DFT results

gamma-indium monoselenide, 2D form, number of layers: 2 by r2SCAN+D3(BJ) → electron affinity 4.41 eV; vs observed: InSe (layered, R3m): electron affinity = 4.45 eV (few layers)
TiSnS3Se [P3m1], neutral Ti vacancy (next to 3 S and 3 Se), 36-atom cell, from the pure elements by r2SCAN+D3(BJ) → ΔE$_{f}$ 5.70 eV